DFT results

With PET-OMAD-S (machine-learned potential), we obtain for strontium pyrotantalate (Sr₂Ta₂O₇) [C2/m] (remark: without LO-TO splitting) a highest optical phonon frequency at Γ of 870 cm-1.
With DFT (PBEsol), we obtain for GaSrBaGe [Amm2] (remark: without LO-TO splitting) a highest optical phonon frequency at Γ of 180 cm-1.
With DFT (r2SCAN), we obtain for Hg₃MgSTe₃ [Amm2] (remark: without LO-TO splitting) a highest optical phonon frequency at Γ of 269 cm-1.
With DFT (PBEsol), we obtain for TiCoGe [P63/mmc] (remark: without LO-TO splitting) a highest optical phonon frequency at Γ of 352 cm-1.
With DFT (r2SCAN), we obtain for AgCs₅Br₄ [I4/mmm] (remark: without LO-TO splitting) a highest optical phonon frequency at Γ of 91 cm-1.
With DFT (r2SCAN), we obtain for Ca₂K₂AsP [P4̄m2] (remark: without LO-TO splitting) a highest optical phonon frequency at Γ of 213 cm-1.
With PET-OMAD-S (machine-learned potential), we obtain for W₃Nb₂Ta [Amm2] (remark: without LO-TO splitting) a highest optical phonon frequency at Γ of 227 cm-1.
Calculations on chalcopyrite-type zinc germanium phosphide with DFT (PBEsol) (remark: without LO-TO splitting) yield a highest optical phonon frequency at Γ of 386 cm-1. As measured, it has a highest zone-centre phonon of 399 cm⁻¹ (optical phonon spectroscopy).
Calculations on Ba2IrPdO6 [Fm-3m] with PET-OMat-S (machine-learned potential) (remark: not the ground state; without LO-TO splitting) yield a highest optical phonon frequency at Γ of 575 cm-1.
Calculations on Ga2SnPbSe2 [R3m] with r2SCAN+rVV10 (remark: doubtful: the cells may differ in a second way, such as a distortion that only some of them made, so their differences needn't come from the stated change; without LO-TO splitting) yield a highest optical phonon frequency at Γ of 269 cm-1.
With DFT (r2SCAN), we obtain for Zn₂HgMgTe₄ [P3m1] (remark: without LO-TO splitting) a highest optical phonon frequency at Γ of 273 cm-1.
Calculations on Cu₉Au₂Pd [P3̄m1] with MACE-MPA-0 (machine-learned potential) (remark: without LO-TO splitting) yield a highest optical phonon frequency at Γ of 213 cm-1.
Calculations on ordered Sc₀.₇₅Ga₀.₂₅N [I4/mmm] (at 5 GPa) with DFT (PBEsol) (remark: without LO-TO splitting) yield a highest optical phonon frequency at Γ of 575 cm-1.
With DFT (PBEsol), we obtain for LaNi4Ga [Cmmm] (remark: without LO-TO splitting) a highest optical phonon frequency at Γ of 289 cm-1.
With DFT (PBEsol), we obtain for anatase-type zirconium dioxide (at 4 GPa) (remark: without LO-TO splitting) a highest optical phonon frequency at Γ of 635 cm-1. In experiments on ZrO2 (monoclinic, P21/c) at ambient pressure, the highest zone-centre phonon is 753 cm⁻¹ (powder, Raman spectroscopy).
With SevenNet-0 (machine-learned potential), we obtain for HfBi₂CdO₆ [R3] (remark: without LO-TO splitting) a highest optical phonon frequency at Γ of 621 cm-1.
With MACE-MPA-0 (machine-learned potential), we obtain for CsGeSbI₆ [P312] (at 1 GPa) (remark: without LO-TO splitting) a highest optical phonon frequency at Γ of 165 cm-1.
With PET-OMat-S (machine-learned potential), we obtain for GaAl₂In₃Sb₆ [C2/m] (remark: without LO-TO splitting) a highest optical phonon frequency at Γ of 213 cm-1.
Calculations on CoMo [P4/mmm] (+2% biaxial strain in the (001) plane, other dimensions held) with DFT (LDA) (remark: without LO-TO splitting) yield a highest optical phonon frequency at Γ of 218 cm-1.
With SevenNet-l3i5 (machine-learned potential), we obtain for L21 AlCo₂Ti (+1% uniaxial strain along [110]) (remark: without LO-TO splitting) a highest optical phonon frequency at Γ of 263 cm-1.
Calculations on tantalum digermanide (TaGe₂) [P6₄22] (on the lattice of TaSi2) with PET-MAD-S 1.6 (machine-learned potential) (remark: without LO-TO splitting) yield a highest optical phonon frequency at Γ of 294 cm-1.
Calculations on SnCuPdPt [I4̄m2] with MACE-MPA-0 (machine-learned potential) (remark: without LO-TO splitting) yield a highest optical phonon frequency at Γ of 169 cm-1.
Calculations on CrBaF₆ [R3̄m] (at 8 GPa) with CHGNet 0.3.0 (machine-learned potential) (remark: without LO-TO splitting) yield a highest optical phonon frequency at Γ of 522 cm-1.
With DFT (PBEsol), we obtain for RbAsTe₂ [R3m] (remark: without LO-TO splitting) a highest optical phonon frequency at Γ of 183 cm-1.